Simulation summary

mBEEF predicts that FeBr3 in R-3, rhombohedral has a largest atomic spin magnetic moment of 3.906 Bohr magnetons. Experiment gives it an ordered moment of 4.9 μB (single crystal, for Fe, 4.8 K, single-crystal neutron diffraction).
PBEsol+SOC predicts that TiAl2MnO6 in R3, rhombohedral (remark: not the ground state) has a largest atomic spin magnetic moment of 4.354 Bohr magnetons and a highest atom-resolved orbital moment mL in absolute value of 0.001 Bohr magnetons.
M06-SX predicts that Cr5CuSe8 in F-43m, cubic has a largest atomic spin magnetic moment of 3.717 Bohr magnetons.
HSE predicts that Ga2CrTeO8 in Cmmm (+1.2% biaxial strain in the (001) plane) has a largest atomic spin magnetic moment of 2.123 Bohr magnetons.